Co2Cu2Al(001) surface (I4/mmm), d_slab = 7.3 Å
functional: DFT-PBE
density of states within about 0.2 eV of the Fermi level: 1.232 states/eV per atom
spin polarisation near the Fermi level: -73.24 %
largest spin moment on one atom: 0.770 μB

C2Si(11-20) surface (P3m1), d_slab = 5.9 Å
functional: DFT-PBE
electron affinity: 4.68 eV

HfZrSeS5, sheet
functional: DFT (LDA)
formation energy: -1.34 eV/atom

CuInSSe(11-20) surface (R3m), d_slab = 4.0 Å
functional: DFT-PBE
mean distance to the nearest neighbour: 2.364 Å
distance between the film's outermost nuclei: 2.479 Å
shortest distance between two atoms: 2.218 Å

Rb2PbCl6 (Fm-3m), Va_Rb[0] center, 36-atom simulation cell
functional: DFT (LDA)
remark: doubtful
net spin moment of the cell: 0.000 μB
largest spin moment on one atom: 0.000 μB

filled skutterudite NaFe4Sb12
functional: DFT (LDA)
density of states within about 0.4 eV of the Fermi level: 0.687 states/eV per atom
spin polarisation near the Fermi level: -65.12 %
largest spin moment on one atom: 0.871 μB
measured: ordered moment = 0.6 μB (filled skutterudite, powder, for Fe, 2 K, neutron diffraction)

W2MoS4Se2 (Cm)
functional: PET-OMat-S+D3(BJ) (machine-learned potential)
bulk modulus: 56 GPa

ordered Si0.5Ge0.5(010) surface (Imm2), H-capped slab of thickness 6.5 Å
functional: DFT-HSE06
ionization potential: 4.99 eV

In4P3As (I212121)
functional: DFT-PBE
formation energy: -0.24 eV/atom

GaBP2 (R3m), In_Ga center, 1-in-7 replacement
functional: DFT-PBEsol
remark: doubtful: it includes the strain energy of another functional's geometry
substitution energy: 1.37 eV

Ca2PbF6 (P-3m1)
functional: SevenNet-0 (machine-learned potential)
remark: without LO-TO splitting
highest zone-center phonon: 359 cm-1

cubic ScN(001) surface, d_slab = 18.1 Å
functional: optB88-vdW
work function: 3.55 eV

Sn3S3TeSe2, sheet
functional: DFT-r2SCAN
remark: doubtful: it includes the strain energy of another functional's geometry
formation energy: -0.35 eV/atom

WC-type MoN (P-6m2), (11-20) surface, 5.7 Å film
functional: DFT-PBEsol
density of states within about 0.2 eV of the Fermi level: 0.453 states/eV per atom

BaSrZrRuO6 (Pmmm)
functional: DFT-PBEsol
remark: doubtful
magnetic moment: 0.10 μB/atom

VSi2, (0001) film, approximately 8 Å thick
functional: DFT-PBE
remark: doubtful
work function: 4.15 eV

LiI (Fm-3m)
functional: DFT-PBEsol
volume: 25.7 Å³/atom
measured: volume = 27.00 Å³/atom (diffraction)

PtSeTe (P3m1)
functional: DFT (LDA)
density of states within about 0.4 eV of the Fermi level: 0.330 states/eV per atom

AlCu (P4/mmm)
functional: DFT-PBEsol
density: 5.779 g/cm³
mean distance to the nearest neighbour: 2.573 Å
mean distance from Al to its 12 nearest neighbours: 2.667 Å
mean distance from Cu to its 12 nearest neighbours: 2.667 Å
measured: AlCu (body-centered orthorhombic): density = 5.13 g/cm³

In2GaAlP4 (Cm), Va_P[0] center (site 7 of 8), 32-atom supercell, referenced to the pure elements
functional: DFT-PBEsol
remark: doubtful
formation energy: 2.32 eV

NbSeTe (P-3m1), sheet, 3 monolayers
functional: rev-vdW-DF2
remark: doubtful
work function: 5.52 eV

PbSnI6 (R3)
functional: rev-vdW-DF2
formation energy: -0.74 eV/atom

rhombohedral perovskite CsGeBr3(11-20) surface, d_slab = 8.0 Å
functional: DFT-PBE
ionization potential: 5.80 eV

MnP-type ZrTe (Pnma), (100) surface, 14.8 Å film
functional: optB88-vdW
work function: 4.57 eV

InGa2AlAs4 (P3m1), Sn_Ga center (site 1 of 2), 12.5% Sn doping
functional: DFT (LDA)
calculated gap between filled and empty levels: 0.000 eV

NaLiTaNbO6 (R3)
functional: DFT-PBEsol
remark: doubtful: it includes the strain energy of another functional's geometry
energy of mixing from Li2TaNbO6 and Na2TaNbO6 in the R3 structure: 17.60 meV/atom

CaCdZn(010) surface (Ima2), d_slab = 4.0 Å
functional: DFT-PBE
mean distance to the nearest neighbour: 2.815 Å
distance between the film's outermost nuclei: 2.744 Å
shortest distance between two atoms: 2.650 Å

PdCo2 (P63/mmc), (10-10) surface, 14.5 Å film
functional: DFT-PBEsol
calculated band gap: 0.00 eV

Cs2LiIrC6N6 (Fm-3m), neutral N vacancy, 32-atom cell
functional: DFT-PBEsol
remark: doubtful: the cell's symmetry or starting geometry may have kept it from a lower structure
calculated widest gap near the Fermi level: 1.634 eV
calculated gap between filled and empty levels: 0.000 eV

BP (P-6m2), neutral B vacancy (site 2 of 2), 36-atom cell
functional: rev-vdW-DF2
mean outward shift of the defect site's first shell of neighbours: -0.092 Å
largest shift of a host atom: 0.093 Å

La5Sn3 (P63/mcm), Va_La[0] center (15-fold site), 32-atom simulation cell
functional: DFT-r2SCAN
mean outward shift of the defect site's first shell of neighbours: -0.017 Å
largest shift of a host atom: 0.296 Å

Z phase (NbCrN), (100) facet, d_slab = 4.5 Å
functional: vdW-DF-cx
remark: doubtful
surface energy: 3.67 J/m2